We ran GGA-PBEsol on the Ca2NBr (11-20) surface (space group R-3m, #166) (5.5 Å film) and found that its electron affinity χ is 2.32 eV.
When the 4H-SiC (10-10) surface (5.4 Å film, hydrogen-capped) is calculated with PBE+D3, the electron affinity χ is 1.94 eV.
We ran DFT-LDA on the (11-20) surface of Cd2HgSeTe2 (space group P3m1) (4.5 Å film) and found that its electron affinity χ is 3.94 eV.
We ran HSE on a (100) film of Al3P2As (about 8 Å thick ({110} on the underlying cubic axes), with N for the outermost As) and found that its electron affinity χ is 3.67 eV.
We ran HSE06@PBE on the RbAlO2 (010) surface (space group Pna21, #33) (11.9 Å film) and found that its electron affinity χ is 1.45 eV.
We ran GGA-PBE on the Ba2Te3 (110) surface (space group I41md, #109) (9.4 Å film) and found that its electron affinity χ is 3.42 eV.
As measured, InSe (layered, R3m) has an electron affinity of 4.45 eV (few layers). We ran rSCAN on a nanosheet of ε-InSe (space group P-6m2, #187) (3 layers) and found that its electron affinity χ is 4.67 eV.
In the lab, MoTe2 (P63/mmc) shows an electron affinity of 4.14 eV (film, 5.6 nm, UPS valence edge combined with the Tauc gap). When a sheet of 2H-MoTe2 (space group P63/mmc) (2 layers) is calculated with r²SCAN, the electron affinity χ is 3.88 eV.
When the chalcopyrite CuTlSe2 (110) surface (8.3 Å film) is calculated with HSE, the electron affinity χ is 4.69 eV.
As measured, SnS2 (P-3m1) has an electron affinity of 4.24 eV. We ran GGA-PBEsol on the SnS2 (110) surface (space group I-42d, #122) (11.7 Å film) and found that its electron affinity χ is 5.00 eV.
When the (11-20) surface of In2GaAlSb4 (space group R3m) (4.6 Å film) is calculated with GGA-PBE, the electron affinity χ is 3.78 eV.
We ran GGA-PBEsol on the MgZnO2 (11-20) surface (space group P3m1, #156) (6.5 Å film) and found that its electron affinity χ is 3.55 eV.